First-principles data

- h-LuMnO3 (P63cm): r²SCANh computed lowest direct bandgap 2.11 eV; vs measured: LuMnO3 (P63cm): smallest direct gap 1.5 eV (film, direct Tauc plot)